Compound; Space group; System; Functional; Remark; Result; lab value
zincblende CdSe; No. 216; -; BLYP; -; electron effective mass 0.04 m_e; CdSe (F-43m): electron mass = 0.119 m_e (film, doped, 10.5 nm, 4.2 K, cyclotron resonance)
HfZrCN; P3m1; neutral C vacancy (site 2 of 3), 36-atom cell; r2SCAN+SOC; -; density of states within about 0.4 eV of the Fermi level 0.241 states/eV per atom; -
Hf5MnRh4(1 1 0) surface; No. 123; slab thickness = 6.8 Å; hybrid DFT (HSE06); doubtful; "density of states within about 0.2 eV of the Fermi level 0.469 states/eV per atom; spin polarisation near the Fermi level -8.39 %"; -
F4IrO2Rb2; No. 12; -; DFT (LDA); -; computed band gap 0.00 eV; -
Al6TaV; No. 123; Ge_Al (next to 8 Al and 4 V), dopant: Ge, 8.33%; PBEsol+DMFT; -; "largest lasting moment of a d shell in the paramagnet 0.503 μB; largest instantaneous moment of a d shell 1.933 μB"; -
Ba2NiO4; I4/mmm; neutral Ni vacancy, 35-atom cell; DFT (r2SCAN); -; "density of states within about 0.4 eV of the Fermi level 0.682 states/eV per atom; spin polarisation near the Fermi level -37.06 %; net spin moment of the cell 3.987 μB; largest spin moment on one atom 0.766 μB"; -
stannite-type Cu2S4SnZn; -; Si_Sn, site fraction 1/4; B3LYP; -; "computed widest gap near the Fermi level 1.611 eV; computed gap between filled and empty levels 1.611 eV"; -
Bi2Li4Sr; No. 166; -; DFT (r2SCAN); -; volume 24.5 Å³/atom; -
Mo3Te8Ti; No. 25; neutral F_i, 24-site supercell, all Δμ = 0 relative to the elemental phases; hybrid DFT (HSE06); doubtful: it includes the strain energy of another functional's geometry; formation energy -2.04 eV; -
CdMgTe3Zn(0 1 0) surface; No. 44; slab thickness = 4.5 Å; DFT (r2SCAN); -; electron affinity 3.17 eV; -
Rb2CaZn2S4; C2/m; neutral S vacancy (3-fold site), 36-atom cell; DFT (r2SCAN); -; "mean outward shift of the defect site's first shell of neighbours -0.214 Å; largest shift of a host atom 0.367 Å"; -
AuBiSr2(1 1 0) surface; No. 225; slab thickness = 13.9 Å; hybrid DFT (HSE06); -; computed smallest direct gap 0.376 eV; -